DFT results

[r2SCAN+D3(BJ)-ATM] YSc2InP (No. 123): cell volume per atom = 24.8 Å^3/atom
[DFT (PBEsol)] L12 ZrAl3 (Pm-3m): cell volume per atom = 16.9 Å^3/atom [experiment: ZrAl3 (I4/mmm): volume = 17.34 Å³/atom (diffraction)]
[DFT (PBEsol)] InMoO4F (No. 12), pressurized to 6 GPa: cell volume per atom = 14.0 Å^3/atom
[rVV10] CaMgVI6 (P312), +2% biaxial strain in the (0001) plane: cell volume per atom = 36.6 Å^3/atom